Calculations on In<sub>4</sub>NPAs<sub>2</sub> (Amm2) with DFT-PBEsol yield a VRH shear modulus G of 25.93 GPa, a Young's modulus E in the Hill approximation of 68.99 GPa, a Poisson's ratio (Voigt–Reuss–Hill average) of 0.330, a theoretical Vickers hardness (H<sub>v</sub>, empirical model) of 3.916 GPa, a longitudinal sound velocity v<sub>l</sub> (polycrystalline) of 4.240 km/s and a speed of sound (shear waves, polycrystal) of 2.136 km/s.

With PET-OMAD-S+D3(BJ) (machine-learned potential), we obtain for Ba<sub>3</sub>Sr<sub>3</sub>SSe<sub>3</sub>Te<sub>2</sub> (Cm) a VRH shear modulus G of 24.29 GPa, a Young's modulus E in the Hill approximation of 61.16 GPa, a maximum zone-centre vibrational frequency of the computational cell of 193.4 cm^-1, a mixing enthalpy with respect to C2/m Ba<sub>6</sub>SSe<sub>3</sub>Te<sub>2</sub> and C2/m Sr<sub>6</sub>SSe<sub>3</sub>Te<sub>2</sub> of 4.264 meV per atom, a Poisson's ratio (Voigt–Reuss–Hill average) of 0.259 and a longitudinal sound velocity v<sub>l</sub> (polycrystalline) of 3.827 km/s.

Calculations on MgGeTeO6 (P312) with SevenNet-l3i5+D3(BJ) (machine-learned potential) yield a VRH shear modulus G of 68.04 GPa, a Young's modulus E in the Hill approximation of 172.1 GPa, a stiffness matrix element C11 of 277.4 GPa, a stiffness matrix element C12 of 116.0 GPa, a stiffness matrix element C13 of 54.25 GPa and a stiffness matrix element C33 of 159.1 GPa.

Calculations on Rb<sub>4</sub>SeTe (R-3m) with vdW-DF3-opt1 yield a VRH shear modulus G of 5.88 GPa, a Young's modulus E in the Hill approximation of 15.59 GPa, a stiffness matrix element C11 of 22.26 GPa, a stiffness matrix element C12 of 11.11 GPa and a stiffness matrix element C13 of 11.37 GPa.

Calculations on RbCdYF<sub>6</sub> (P312) with SevenNet-0 (machine-learned potential) yield a VRH shear modulus G of 10.12 GPa, a Young's modulus E in the Hill approximation of 26.45 GPa, a stiffness matrix element C11 of 49.88 GPa, a stiffness matrix element C12 of 28.84 GPa, a stiffness matrix element C13 of 12.36 GPa and a stiffness matrix element C33 of 23.12 GPa.

Calculations on Mg<sub>3</sub>CdSTe<sub>3</sub> (R3m) with PBEsol+D3(BJ) yield a VRH shear modulus G of 11.33 GPa, a Young's modulus E in the Hill approximation of 31.24 GPa, a stiffness matrix element C11 of 65.52 GPa, a stiffness matrix element C12 of 39.50 GPa and a stiffness matrix element C13 of 31.32 GPa.

Calculations on NaCaHgSb (F-43m) with PET-OMAD-S (machine-learned potential) yield a VRH shear modulus G of 21.14 GPa, a Young's modulus E in the Hill approximation of 52.49 GPa, a stiffness matrix element C11 of 62.97 GPa, a stiffness matrix element C12 of 19.27 GPa, a stiffness matrix element C44 of 20.68 GPa and a Poisson's ratio (Voigt–Reuss–Hill average) of 0.241.

Calculations on SrMg<sub>5</sub> (P6/mmm) with PET-OMat-S (machine-learned potential) yield a VRH shear modulus G of 17.95 GPa, a Young's modulus E in the Hill approximation of 44.71 GPa, a stiffness matrix element C11 of 52.45 GPa, a stiffness matrix element C12 of 20.11 GPa, a stiffness matrix element C13 of 15.16 GPa and a stiffness matrix element C33 of 57.51 GPa.

Calculations on vacancy-ordered double perovskite Cs<sub>2</sub>ZrBr<sub>6</sub> with DFT-PBEsol yield a VRH shear modulus G of 6.11 GPa, a Young's modulus E in the Hill approximation of 15.50 GPa, a stiffness matrix element C11 of 17.11 GPa, a stiffness matrix element C12 of 8.19 GPa and a stiffness matrix element C44 of 7.54 GPa.

With PET-OMAD-S (machine-learned potential), we obtain for In2SbAlAs4 (R3m) a VRH shear modulus G of 11.93 GPa, a Young's modulus E in the Hill approximation of 33.08 GPa, a stiffness matrix element C11 of 71.25 GPa, a stiffness matrix element C12 of 55.91 GPa, a stiffness matrix element C13 of 33.33 GPa and a stiffness matrix element C33 of 60.81 GPa.

With PET-OMAD-S (machine-learned potential), we obtain for Ti<sub>2</sub>PdN (R3m) a VRH shear modulus G of 74.19 GPa, a Young's modulus E in the Hill approximation of 196.8 GPa, a stiffness matrix element C11 of 314.8 GPa, a stiffness matrix element C12 of 120.8 GPa, a stiffness matrix element C13 of 122.2 GPa and a stiffness matrix element C33 of 341.2 GPa.

Calculations on ZrHf<sub>2</sub>Ru (P4mm) with PET-OMAD-S (machine-learned potential) yield a VRH shear modulus G of 55.54 GPa, a Young's modulus E in the Hill approximation of 144.2 GPa, a stiffness matrix element C11 of 220.0 GPa, a stiffness matrix element C12 of 75.22 GPa, a stiffness matrix element C13 of 84.04 GPa and a stiffness matrix element C33 of 155.9 GPa.

Calculations on Ca<sub>4</sub>N<sub>2</sub>BrI (R-3m) with PET-MAD-S 1.6 (machine-learned potential) yield a VRH shear modulus G of 39.10 GPa, a Young's modulus E in the Hill approximation of 94.95 GPa, a stiffness matrix element C11 of 120.7 GPa, a stiffness matrix element C12 of 35.32 GPa, a stiffness matrix element C13 of 21.38 GPa and a stiffness matrix element C33 of 104.1 GPa.

Calculations on ZnAl<sub>5</sub> (P-1) with MACE-MPA-0 (machine-learned potential) (remark: doubtful) yield a VRH shear modulus G of 22.18 GPa, a Young's modulus E in the Hill approximation of 60.69 GPa, a Poisson's ratio (Voigt–Reuss–Hill average) of 0.368, a longitudinal sound velocity v<sub>l</sub> (polycrystalline) of 5.595 km/s, a speed of sound (shear waves, polycrystal) of 2.557 km/s and a Debye temperature derived from elastic moduli of 338.1 K.

Calculations on CaMg<sub>6</sub>Y (P-6m2) with PET-OMat-S (machine-learned potential) yield a VRH shear modulus G of 14.88 GPa, a Young's modulus E in the Hill approximation of 38.99 GPa, a stiffness matrix element C11 of 53.27 GPa, a stiffness matrix element C12 of 30.54 GPa, a stiffness matrix element C13 of 18.54 GPa and a stiffness matrix element C33 of 66.29 GPa.

With PET-MAD-S 1.6 (machine-learned potential), we obtain for Zr<sub>4</sub>C<sub>2</sub>AsSe (P-6m2) a VRH shear modulus G of 102.7 GPa, a Young's modulus E in the Hill approximation of 249.8 GPa, a stiffness matrix element C11 of 254.4 GPa, a stiffness matrix element C12 of 72.64 GPa, a stiffness matrix element C13 of 92.70 GPa and a stiffness matrix element C33 of 304.1 GPa.

With PET-OMat-S (machine-learned potential), we obtain for Ag2HgGeS4 (I-42m) a VRH shear modulus G of 16.46 GPa, a Young's modulus E in the Hill approximation of 44.69 GPa, a stiffness matrix element C11 of 64.72 GPa, a stiffness matrix element C12 of 46.69 GPa, a stiffness matrix element C13 of 44.99 GPa and a stiffness matrix element C33 of 67.80 GPa.

Calculations on CdSn<sub>4</sub>Te<sub>5</sub> (I4/mmm) with PET-OMat-S (machine-learned potential) yield a VRH shear modulus G of 20.43 GPa, a Young's modulus E in the Hill approximation of 52.41 GPa, a stiffness matrix element C11 of 64.13 GPa, a stiffness matrix element C12 of 39.43 GPa, a stiffness matrix element C13 of 15.13 GPa and a stiffness matrix element C33 of 93.89 GPa.

With SevenNet-0 (machine-learned potential), we obtain for VNi2 (Cmcm) a VRH shear modulus G of 59.50 GPa, a Young's modulus E in the Hill approximation of 163.9 GPa, a Poisson's ratio (Voigt–Reuss–Hill average) of 0.378, a longitudinal sound velocity v<sub>l</sub> (polycrystalline) of 6.077 km/s, a speed of sound (shear waves, polycrystal) of 2.695 km/s and a Debye temperature derived from elastic moduli of 402.7 K.

Calculations on LaScO2 (R-3m) with DFT-r2SCAN yield a VRH shear modulus G of 45.05 GPa, a Young's modulus E in the Hill approximation of 118.3 GPa, a stiffness matrix element C11 of 150.1 GPa, a stiffness matrix element C12 of 64.16 GPa, a stiffness matrix element C13 of 79.59 GPa and a stiffness matrix element C33 of 222.3 GPa.

With GFN1-xTB (tight binding), we obtain for ZrSi<sub>4</sub>C<sub>5</sub> (I-4) a VRH shear modulus G of 79.75 GPa, a Young's modulus E in the Hill approximation of 209.2 GPa, a stiffness matrix element C11 of 266.4 GPa, a stiffness matrix element C12 of 138.9 GPa and a stiffness matrix element C13 of 147.8 GPa.

Calculations on CdIrNiPb (F-43m) with SevenNet-0 (machine-learned potential) (remark: doubtful: the cell is unstable against strain in DFT) yield a VRH shear modulus G of 17.63 GPa, a Young's modulus E in the Hill approximation of 50.58 GPa, a stiffness matrix element C11 of 136.5 GPa, a stiffness matrix element C12 of 124.2 GPa, a stiffness matrix element C44 of 34.48 GPa and a Poisson's ratio (Voigt–Reuss–Hill average) of 0.434.

With DFT-PBEsol, we obtain for Sc<sub>3</sub>BSn (Pm-3m) a VRH shear modulus G of 73.00 GPa, a Young's modulus E in the Hill approximation of 171.9 GPa, a stiffness matrix element C11 of 208.1 GPa, a stiffness matrix element C12 of 29.06 GPa, a stiffness matrix element C44 of 63.68 GPa and a Poisson's ratio (Voigt–Reuss–Hill average) of 0.177.

Calculations on HfSn<sub>3</sub>O<sub>8</sub> (Pmmm) with DFT-r2SCAN yield a VRH shear modulus G of 101.5 GPa, a Young's modulus E in the Hill approximation of 262.9 GPa, a Poisson's ratio (Voigt–Reuss–Hill average) of 0.295, a longitudinal sound velocity v<sub>l</sub> (polycrystalline) of 6.822 km/s and a speed of sound (shear waves, polycrystal) of 3.679 km/s.

Calculations on CaFeOS (P2<sub>1</sub>) with PET-OMat-S+D3(BJ) (machine-learned potential) yield a VRH shear modulus G of 31.74 GPa, a Young's modulus E in the Hill approximation of 82.93 GPa, a maximum zone-centre vibrational frequency of the computational cell of 545.3 cm^-1, a Poisson's ratio (Voigt–Reuss–Hill average) of 0.306, a longitudinal sound velocity v<sub>l</sub> (polycrystalline) of 5.850 km/s and a speed of sound (shear waves, polycrystal) of 3.091 km/s.

With DFT-PBEsol, we obtain for Sc<sub>2</sub>Hf<sub>3</sub>N<sub>4</sub> (P-3m1) a VRH shear modulus G of 119.4 GPa, a Young's modulus E in the Hill approximation of 301.3 GPa, a stiffness matrix element C11 of 418.1 GPa, a stiffness matrix element C12 of 93.95 GPa, a stiffness matrix element C13 of 117.5 GPa and a stiffness matrix element C33 of 401.3 GPa.

With MACE-MPA-0 (machine-learned potential), we obtain for AgZnSbO4 (I-4) a VRH shear modulus G of 13.99 GPa, a Young's modulus E in the Hill approximation of 38.28 GPa, a stiffness matrix element C11 of 65.74 GPa, a stiffness matrix element C12 of 41.79 GPa, a stiffness matrix element C13 of 42.23 GPa and a stiffness matrix element C33 of 54.27 GPa.

Calculations on GaAlAs<sub>2</sub> (Pmm2) with PET-OMAD-S (machine-learned potential) yield a VRH shear modulus G of 36.68 GPa, a Young's modulus E in the Hill approximation of 92.70 GPa, a Poisson's ratio (Voigt–Reuss–Hill average) of 0.264, a theoretical Vickers hardness (H<sub>v</sub>, empirical model) of 5.538 GPa, a longitudinal sound velocity v<sub>l</sub> (polycrystalline) of 5.049 km/s and a speed of sound (shear waves, polycrystal) of 2.860 km/s.

Calculations on Cs<sub>2</sub>Ag<sub>2</sub>SeTe (P-6m2) with DFT-PBEsol yield a VRH shear modulus G of 15.17 GPa, a Young's modulus E in the Hill approximation of 38.70 GPa, a stiffness matrix element C11 of 66.84 GPa, a stiffness matrix element C12 of 33.59 GPa, a stiffness matrix element C13 of 11.97 GPa and a stiffness matrix element C33 of 34.37 GPa.

Calculations on Y<sub>3</sub>ScPt<sub>4</sub>Sb<sub>4</sub> (P-43m) with DFT (LDA) yield a VRH shear modulus G of 56.91 GPa, a Young's modulus E in the Hill approximation of 147.6 GPa, a maximum zone-centre vibrational frequency of the computational cell of 237.4 cm^-1, a mixing enthalpy with respect to F-43m YPtSb and F-43m ScPtSb of 6.824 meV per atom, a Poisson's ratio (Voigt–Reuss–Hill average) of 0.297 and a longitudinal sound velocity v<sub>l</sub> (polycrystalline) of 4.454 km/s.

With SevenNet-0+D3(BJ) (machine-learned potential), we obtain for ScSb<sub>3</sub>Se<sub>2</sub>Te<sub>4</sub> (Pm) a VRH shear modulus G of 9.14 GPa, a Young's modulus E in the Hill approximation of 25.20 GPa and a Poisson's ratio (Voigt–Reuss–Hill average) of 0.378.

Measurements on MgB2 (P6/mmm) find a shear modulus of 115.3 GPa (ceramic, resonant ultrasound spectroscopy) and a Young's modulus of 273.5 GPa (ceramic, resonant ultrasound spectroscopy). Calculations on hexagonal MgB<sub>2</sub> with PET-OMAD-S (machine-learned potential) yield a VRH shear modulus G of 121.8 GPa, a Young's modulus E in the Hill approximation of 288.7 GPa, a stiffness matrix element C11 of 442.8 GPa, a stiffness matrix element C12 of 77.40 GPa, a stiffness matrix element C13 of 16.35 GPa and a stiffness matrix element C33 of 305.4 GPa.